MACE-MPA-0 (machine-learned potential) gives BaCaZr2O6 [Amm2] an E_form of -3.33 eV per atom.
PET-OMat-S (machine-learned potential) predicts that La1 Pt1 Si1 [#109] has an E_form of -1.15 eV per atom.
r²SCAN predicts that ordered Na₀.₅Li₀.₅Ta₀.₅Nb₀.₅O₃ [#146] ((1,1) superlattice) has an atomic volume of 11.3 Å^3/atom.
GGA-PBEsol gives ZnGeAsP [I212121] (1 + 1 superlattice) a me* of 0.06 m0.
DFT-LDA predicts that a sheet of Pt2STe (remark: doubtful: it includes the strain energy of another functional's geometry) has an E_form of -0.23 eV per atom.
DFT-LDA predicts that a two-dimensional crystal of In1 Sb1 Se1 Te2 (bilayer, one layer rotated by 180°, Te directly above Se) (remark: doubtful) has an electron affinity (EA) of 5.44 eV.
r²SCAN gives As1 B2 In2 N2 Sb1 [#160] ((1,1) superlattice) an E_form of -0.06 eV per atom.
PBE+D3(BJ) gives a sheet of Ga2TeSe (remark: doubtful) a VBM depth below vacuum of 5.08 eV.
r²SCAN gives Ge1 Si3 Ta1 W1 [#8] a DOS within ~0.4 eV of EF of 0.225 states/eV per atom.
HSE06@PBE predicts that CuAu-ordered GaP₀.₅As₀.₅ has a calculated bandgap of 1.85 eV. Measurements on GaP0.5As0.5 (alloy, F-43m) find a band gap of 2.0 eV (300 K).
GGA-PBE gives Sc2GaAlO6 [R3] an atomic volume of 10.5 Å^3/atom.
r²SCAN predicts that Al1 In1 N4 Sc1 Y1 [#6] ((2,2) superlattice) has a mass density of 5.590 g cm⁻³, an average nearest-neighbour interatomic distance of 2.097 Å, a unit-cell parameter a of 5.647 Å, a unit-cell edge length b of 3.231 Å, a c-axis length of 10.99 Å and a conventional unit-cell parameter β of 100.8 deg.
HSEsol predicts that a two-dimensional crystal of Mo1 S2 (bilayer, one layer rotated by 180°, S directly above Mo) has a calculated min. direct gap of 2.367 eV.
PBEsol0 gives 2H-WSe₂ a calculated bandgap of 2.01 eV. In the lab, it shows a band gap of 1.2 eV (2H, bulk, indirect).
GGA-PBEsol predicts that ordered Hf₀.₂₅Zr₀.₇₅C [#65] has a DOS within ~0.4 eV of EF of 0.160 states/eV per atom.
GGA-PBE gives C1 Ge1 Si2 [#31] a unit-cell parameter a of 3.541 Å, a unit-cell edge length b of 7.170 Å, a c-axis length of 4.993 Å, a mass density of 3.688 g cm⁻³, an average nearest-neighbour interatomic distance of 2.032 Å and a Ge–neighbour distance averaged over the 3 closest atoms of 2.080 Å.
r²SCAN predicts that C1 N2 Nb1 V2 [#38] has a mass density of 6.493 g cm⁻³, an average nearest-neighbour interatomic distance of 2.036 Å, a unit-cell parameter a of 2.731 Å, a unit-cell edge length b of 8.800 Å, a c-axis length of 4.997 Å and a V–neighbour distance averaged over the 6 closest atoms of 2.052 Å.
PET-OMat-S (machine-learned potential) gives As1 Li1 Mg1 [#129] an atomic volume of 17.6 Å^3/atom.
rev-vdW-DF2 predicts that a two-dimensional crystal of Ge1 Se1 (double layer, 180° relative rotation, Ge facing a hollow of the other layer) has a bilayer binding energy of 0.236 J/m^2.
PBE+D3(BJ) gives a sheet of Bi2Se2Te (two layers, parallel, Se over Bi) a bilayer binding energy of 0.339 J/m^2.
SevenNet-l3i5 (machine-learned potential) predicts that In1 Nb6 Pt1 [#200] ((1,1) superlattice) has an E_form of -0.19 eV per atom.
MACE-MPA-0 (machine-learned potential) gives H1 La1 O2 [#11] an E_form of -2.77 eV per atom.
GGA-PBE gives Al2 As2 Ga1 N2 Sb1 [#156] ((2,2) superlattice) a DOS within ~0.4 eV of EF of 0.118 states/eV per atom.
r²SCAN+rVV10 gives ZB GaAs an atomic volume of 22.5 Å^3/atom. Experimentally, it has a volume of 22.59 Å³/atom (diffraction).